| Formula | Symmetry | System | Functional | Result | lab value |
|---|---|---|---|---|---|
| hexagonal GaInO3 | P63/mmc | - | GGA-PBEsol | crystal density 6.671 g cm⁻³; mean NN distance 1.992 Å; lattice parameter a 3.329 Å; cell length c 12.06 Å; average distance between Ga and its 5 nearest neighbours 1.938 Å | a = 3.31, c = 12.039 Å (database record of J. Inorg. Nucl. Chem. 30) |
| Mg3O2Se | P-3m1 | - | GGA-PBEsol | crystal density 3.998 g cm⁻³; mean NN distance 2.285 Å; lattice parameter a 3.278 Å; cell length c 8.210 Å; average distance between Se and its 6 nearest neighbours 2.579 Å | - |
| AlGaO3 | Cm | 1 + 1 superlattice | GGA-PBEsol | crystal density 3.479 g cm⁻³; mean NN distance 1.753 Å; lattice parameter a 5.610 Å; cell parameter along the b axis 9.831 Å; cell length c 5.008 Å; lattice angle β of the conventional cell 90.17 ° | - |
| γ-MoNi3 | - | - | GGA-PBE | crystal density 9.497 g cm⁻³; mean NN distance 2.509 Å; lattice parameter a 4.236 Å; cell parameter along the b axis 5.031 Å; cell length c 4.463 Å; average distance between Mo and its 12 nearest neighbours 2.565 Å | a = 4.228, b = 5.064, c = 4.448 Å (diffraction, on the paper's own axes) |
| Al2AsPS4Se4 | P-4 | 2 + 2 superlattice | PBE+D3(BJ) | crystal density 3.301 g cm⁻³; mean NN distance 2.228 Å; lattice parameter a 5.980 Å; average distance between P and its 4 nearest neighbours 2.168 Å; average distance between As and its 4 nearest neighbours 2.297 Å | - |
| SbAsS2I2 | P21/m | 2 + 2 superlattice | PBE+D3(BJ) | crystal density 5.130 g cm⁻³; mean NN distance 2.609 Å; lattice parameter a 8.365 Å; cell parameter along the b axis 3.938 Å; cell length c 10.12 Å; lattice angle β of the conventional cell 91.05 ° | - |
| HfZrSn2S6Se2 | P3m1 | 2 + 2 superlattice | PBE+D3(BJ) | crystal density 5.166 g cm⁻³; mean NN distance 2.586 Å; lattice parameter a 3.673 Å; cell length c 47.18 Å; average distance between Zr and its 6 nearest neighbours 2.618 Å; average distance between Hf and its 6 nearest neighbours 2.604 Å | - |
| HfTiSi2 | P21/m | - | r²SCAN | crystal density 7.376 g cm⁻³; mean NN distance 2.524 Å; lattice parameter a 5.120 Å; cell parameter along the b axis 3.699 Å; cell length c 6.718 Å; lattice angle β of the conventional cell 90.95 ° | - |
| cubic CsCdBr3 | - | - | r²SCAN | crystal density 4.724 g cm⁻³; mean NN distance 3.002 Å; lattice parameter a 5.545 Å; average distance between Cd and its 6 nearest neighbours 2.773 Å | a = 5.33 Å (diffraction); CsCdBr3 (hexagonal, P63/mmc): density 4.77 g/cm³ |
| CsMgBr3 | P63/mmc | - | GGA-PBEsol | crystal density 4.124 g cm⁻³; mean NN distance 2.885 Å; lattice parameter a 7.552 Å; cell length c 6.471 Å; average distance between Mg and its 6 nearest neighbours 2.662 Å | - |
| TaGa3 | I4/mmm | - | GGA-PBE | crystal density 10.09 g cm⁻³; mean NN distance 2.708 Å; lattice parameter a 3.830 Å; cell length c 8.752 Å; average distance between Ta and its 12 nearest neighbours 2.841 Å | a = 3.79, c = 8.94 Å (diffraction) |
| VWSi2C4 | P3m1 | 1 + 1 superlattice | GGA-PBE | crystal density 6.161 g cm⁻³; mean NN distance 1.925 Å; lattice parameter a 3.109 Å; cell length c 10.92 Å; average distance between W and its 4 nearest neighbours 2.077 Å; average distance between V and its 4 nearest neighbours 1.954 Å | - |
| InAlN2 | Pmc21 | - | GGA-PBEsol | crystal density 5.527 g cm⁻³; mean NN distance 1.958 Å; lattice parameter a 3.295 Å; cell parameter along the b axis 5.760 Å; cell length c 5.376 Å; average distance between Al and its 4 nearest neighbours 1.909 Å | - |
| Li2TaNbO6 | R3 | 2 + 2 superlattice | GGA-PBEsol | crystal density 6.097 g cm⁻³; mean NN distance 1.925 Å; lattice parameter a 5.127 Å; cell length c 27.54 Å; average distance between Ta and its 6 nearest neighbours 1.988 Å; average distance between Nb and its 6 nearest neighbours 1.992 Å | - |
| Fe2NiPtB4 | Pm | 1 + 1 superlattice | GGA-PBEsol | crystal density 10.10 g cm⁻³; mean NN distance 1.971 Å; lattice parameter a 3.972 Å; cell parameter along the b axis 3.112 Å; cell length c 5.438 Å; lattice angle β of the conventional cell 91.01 ° | - |
| Ta2SnSiC4 | P3m1 | 3 + 3 superlattice | GGA-PBEsol | crystal density 8.509 g cm⁻³; mean NN distance 2.031 Å; lattice parameter a 3.329 Å; cell length c 33.95 Å; average distance between Si and its 4 nearest neighbours 1.968 Å; average distance between Sn and its 4 nearest neighbours 2.156 Å | - |
| CsSnI2Br | Pmmm | - | GGA-PBEsol | crystal density 4.590 g cm⁻³; mean NN distance 3.232 Å; lattice parameter a 4.501 Å; cell parameter along the b axis 5.729 Å; cell length c 8.213 Å; average distance between Sn and its 6 nearest neighbours 3.067 Å | - |
| Al2VSbO8 | P3m1 | 2 + 2 superlattice | GGA-PBE | crystal density 2.156 g cm⁻³; mean NN distance 1.738 Å; lattice parameter a 5.785 Å; cell length c 18.85 Å; average distance between V and its 4 nearest neighbours 1.721 Å; average distance between Sb and its 4 nearest neighbours 1.853 Å | - |
| WFe2Al | Fm-3m | - | GGA-PBEsol | crystal density 11.03 g cm⁻³; mean NN distance 2.507 Å; lattice parameter a 5.790 Å; average distance between W and its 8 nearest neighbours 2.507 Å | - |
| Pb4SSe3 | Pmm2 | - | rev-vdW-DF2 | crystal density 7.949 g cm⁻³; mean NN distance 3.023 Å; lattice parameter a 4.323 Å; cell parameter along the b axis 12.26 Å; cell length c 4.326 Å; average distance between Pb and its 3 nearest neighbours 3.033 Å | - |
| V6NiSi | P-4m2 | 2 + 2 superlattice | GGA-PBEsol | crystal density 6.517 g cm⁻³; mean NN distance 2.367 Å; lattice parameter a 4.638 Å; cell length c 9.295 Å; average distance between Ni and its 12 nearest neighbours 2.587 Å; average distance between Si and its 12 nearest neighbours 2.602 Å | - |
| Cu2InSb | Pmn21 | - | GGA-PBE | crystal density 7.966 g cm⁻³; mean NN distance 2.622 Å; lattice parameter a 4.260 Å; cell parameter along the b axis 6.917 Å; cell length c 5.146 Å; average distance between Cu and its 9 nearest neighbours 2.784 Å | - |
| KNaLi2Cl2I2 | R3m | 2 + 2 superlattice | GGA-PBE | crystal density 3.000 g cm⁻³; mean NN distance 2.916 Å; lattice parameter a 4.252 Å; cell length c 85.00 Å; average distance between Na and its 6 nearest neighbours 3.053 Å; average distance between K and its 6 nearest neighbours 3.291 Å | - |
| Ca4AsPO | P4/mmm | 2 + 2 superlattice | GGA-PBEsol | crystal density 3.088 g cm⁻³; mean NN distance 2.529 Å; lattice parameter a 4.483 Å; cell length c 15.10 Å; average distance between P and its 9 nearest neighbours 3.091 Å; average distance between As and its 9 nearest neighbours 3.116 Å | - |